KNaAuAsO$_{4}$ (I-4) by DFT-r2SCAN → average electron effective mass 0.45 mₑ
Ge$_{2}$Si (C2), (100) face, 8.3 Å film, hydrogen-capped by WC → E$_{vac}$ − E$_{CBM}$ 3.50 eV
intermetallic Ni$_{6}$CuAgAl$_{4}$ (I4/mmm) by DFT (LDA) → ΔH$_{f}$ -0.45 eV/atom
intermetallic Co$_{2}$Cu$_{5}$ (C2/m), (100) face, 12.3 Å film by DFT-HSE06 (remark: doubtful: it includes the strain energy of another functional's geometry) → surface energy 1.42 J/m²
intermetallic NbV$_{4}$Mn$_{5}$ (P4/mmm), (101) face, 11.3 Å film by DFT-PBEsol (remark: doubtful: the cells may be in different spin or electronic states, so their differences needn't come from the stated change) → surface energy 3.58 J/m²
Ge2STe (P21/m), (100) surface, 11.5 Å film by DFT-PBEsol → valence band maximum below the vacuum level 4.37 eV
intermetallic Ag$_{12}$AlSn$_{3}$ (P4/mmm) by r2SCAN+SOC (remark: doubtful: it includes the strain energy of another functional's geometry) → ΔH$_{f}$ 0.03 eV/atom
Hf2TaAu (P4/mmm) by PET-MAD-S 1.6 (machine-learned potential) (remark: doubtful: it relaxed to a cell whose proportions differ from the given one's by over 8%) → arithmetic mean of the Voigt and Reuss shear moduli 31.73 GPa, Hill-averaged Young's modulus 88.21 GPa, elastic modulus C$_{11}$ 148.6 GPa, elastic modulus C$_{12}$ 146.6 GPa, elastic modulus C$_{13}$ 112.1 GPa, elastic modulus C$_{33}$ 166.0 GPa
Y$_{5}$GeTe$_{4}$ (I4/m) by DFT-r2SCAN → DOS near E$_{F}$ (about ±0.2 eV) 0.499 states/eV per atom
Zr3Co2PtAl3 (P-62m), (10-10) surface, 6.0 Å film by DFT-HSE06 → theoretical band gap 0.00 eV
LaZrNO2 (Pnma), neutral O vacancy, 40-atom cell by DFT-HSE06 → theoretical largest E$_{g}$ near the Fermi energy 1.641 eV, theoretical HOMO-LUMO energy gap ΔE$_{HL}$ 0.690 eV; vs observed: undoped LaZrNO2 (Pnma): band gap 2.8 eV
AcAuAsH (P3m1), Mg-on-Au substitution (Mg$_\text{Au}$), 1 in 8 by PET-OMat-S (machine-learned potential) → ΔE$_{sub}$ -0.06 eV